Task: estimate the HISS result for rocksalt YN (under biaxial strain of +1% in the (001) plane).
Answer: calculated Eg (direct) 2.116 eV, strain-induced change in total energy 3.418 meV/atom and average in-plane stress (tensile positive) 3.685 GPa
Experiment gives unstrained YN (Fm-3m) a smallest direct gap of 1.45 eV (powder, optical absorption edge).

Q: What does r²SCAN give for ordered Mg0.8Zn0.2O [I4/mmm] (under biaxial strain of -1.2% in the (001) plane)?
A: The lattice parameter a is 2.944 Å, the c-axis length is 21.25 Å, the density is 4.375 g/cm3, the avg. NN distance rNN is 2.082 Å, the minimum first-shell distance around O is 2.082 Å and the first-shell O bond distance (max.) is 2.159 Å.

Q: What does r²SCAN give for ordered Ga0.25Al0.75Sb [Cm]?
A: The density is 4.502 g/cm3, the avg. NN distance rNN is 2.668 Å, the lattice parameter a is 16.20 Å, the lattice parameter b is 4.354 Å, the c-axis length is 7.531 Å and the β (conventional cell) is 117.7 deg.

Task: estimate the HSE03 result for BaPt2Zn4 [I4/mmm].
Answer: V/N 17.8 Å3/atom

Task: estimate the HSE06 result for Pd2In3 [P-3m1] (uniaxial [11-20] strain of -1%).
Answer: V/N 19.9 Å3/atom

Task: estimate the HSE06 result for HfWCu [P4/nmm].
Answer: V/N 16.4 Å3/atom

Q: What does PBEsol give for MgCd2Sb2 [P-3m1]?
A: The V/N is 26.0 Å3/atom.

Task: estimate the PBEsol result for ZrZn5Ga [P4/mmm].
Answer: bulk modulus B0 84 GPa

Q: What does optB88-vdW give for Hf2SSeTe2 [P3m1]?
A: The lowest Γ-point phonon frequency excluding acoustic modes (imaginary reported as negative) is 34.10 cm^-1.

Task: estimate the PBEsol+SOC result for FePt [Amm2].
Answer: calculated E_gap 0.00 eV
Measurements on FePt (P4/mmm) find a band gap of 0 eV (metallic, no gap).

Q: What does HSE06 give for ZrSiC2 [R3m]?
A: The calculated Eg (direct) is 1.573 eV.

Q: What does PET-OMat-S (machine-learned potential) give for Lu6AlGaN2 [Fm-3m] (on the lattice of Sc6AlGaN2) (remark: without LO-TO splitting)?
A: The highest Γ-point phonon frequency is 570 cm^-1.

Task: estimate the PET-MAD-S 1.6 (machine-learned potential) result for CdBe4S2Se3 [Imm2].
Answer: V/N 17.9 Å3/atom

Q: What does LDA give for Ca2MoSeO8 [I-4] (remark: doubtful)?
A: The hole effective mass (harmonic mean over directions) is 3.134 m_e.

Task: estimate the mBJ result for Cs2Au2HfSe3S [P1].
Answer: calculated Eg (direct) 2.094 eV

Q: What does PET-MAD-S 1.6 (machine-learned potential) give for Sr5SeS3Te [Cm]?
A: The V/N is 30.1 Å3/atom.